Benchmark for K5AuAs2 (P63/mmc)

### Lattice constant c
| source | value | notes |
|---|---|---|
| DFT-PBEsol | 19.16 Å | calculated |
| lab | 19.216 Å | diffraction |

### Lattice constant a
| source | value | notes |
|---|---|---|
| DFT-PBEsol | 5.685 Å | calculated |
| lab | 5.73 Å | diffraction |

### Volume
| source | value | notes |
|---|---|---|
| revPBE | 37.3 Å³/atom | calculated |
| CHGNet 0.3.0 (machine-learned potential) | 35.16 Å³/atom | calculated |
| DFT-PBEsol | 33.52 Å³/atom | calculated |
| PET-OMAD-S (machine-learned potential) | 33.61 Å³/atom | calculated |
| r2SCAN+rVV10 | 33.47 Å³/atom | calculated |
| DFT-PBE | 35.46 Å³/atom | calculated |
| DFT-r2SCAN | 34.18 Å³/atom | calculated |
| lab | 34.15 Å³/atom | diffraction |